HSE06 gives tetragonal Y3Zn2Ga [P4/mmm, no. 123] a bulk modulus B0 of 63 GPa.

As measured, SnTiO3 (R-3) has a bulk modulus of 23 GPa (synchrotron powder diffraction in a diamond anvil cell to 19 GPa). PBEsol predicts that monoclinic SnTiO3 [P21/m, no. 11] has a bulk modulus B0 of 44 GPa.

PET-MAD-S 1.6 (machine-learned potential) gives trigonal HfV5 [P-3m1, no. 164] a bulk modulus B0 of 127 GPa.

rVV10 gives monoclinic HfTiN2Br2 [P2/m, no. 10] a bulk modulus B0 of 56 GPa.

PET-OMAD-S (machine-learned potential) gives orthorhombic HfGe2TiO8 [Cmmm, no. 65] a bulk modulus B0 of 220 GPa.

r2SCAN predicts that cubic MnRhTe [F-43m, no. 216] has a bulk modulus B0 of 114 GPa.

PET-MAD-S 1.6 (machine-learned potential) gives CaOBr [C2/m] a bulk modulus B0 of 22 GPa.

rVV10 gives trigonal Sn2Sb2STe4 [P-3m1, no. 164] a bulk modulus B0 of 38 GPa.

PBEsol predicts that cubic LiTiPdIn [F-43m, no. 216] has a bulk modulus B0 of 117 GPa.

MACE-MPA-0 (machine-learned potential) gives orthorhombic ordered K0.6Li0.4I [Imm2, no. 44] a bulk modulus B0 of 11 GPa.

PBEsol predicts that TaAs2 [P-1] has a bulk modulus B0 of 147 GPa.

PBEsol gives V2Al3 [C2/m] a bulk modulus B0 of 136 GPa.

PBEsol predicts that monoclinic InAuI2 [C2/m, no. 12] has a bulk modulus B0 of 15 GPa.

MACE-MPA-0 (machine-learned potential) gives Ba2Er2O5 [C2/m] a bulk modulus B0 of 101 GPa.

PBEsol gives tetragonal MgZn2S2Se [I-4m2, no. 119] a bulk modulus B0 of 67 GPa.

HISS gives tetragonal NbNi2Cu [P4/mmm, no. 123] a bulk modulus B0 of 193 GPa.

PBEsol predicts that tetragonal Sr2IrCuC [P4/mmm, no. 123] has a bulk modulus B0 of 71 GPa.

HSE06 predicts that tetragonal Zn4RhNi [I4/mmm, no. 139] has a bulk modulus B0 of 106 GPa.

HSE06 predicts that monoclinic Na2YScSe2S2 [P2/m, no. 10] has a bulk modulus B0 of 47 GPa.

PBEsol gives monoclinic Zn3SeTeS [Cc, no. 9] a bulk modulus B0 of 63 GPa.

PBEsol predicts that Cr3Si-type trimolybdenum silicide has a bulk modulus B0 of 271 GPa.

PET-OMAD-S (machine-learned potential) gives trigonal Nb2ZrTiN4 [P3m1, no. 156] a bulk modulus B0 of 267 GPa.

MACE-MPA-0 (machine-learned potential) gives orthorhombic FeCo5Al3Si3 [Imm2, no. 44] a bulk modulus B0 of 242 GPa.

PET-OMAD-S (machine-learned potential) predicts that tetragonal MgAuZn2Se4 [I-42m, no. 121] (remark: doubtful: the cell is unstable against strain in DFT) has a bulk modulus B0 of 59 GPa.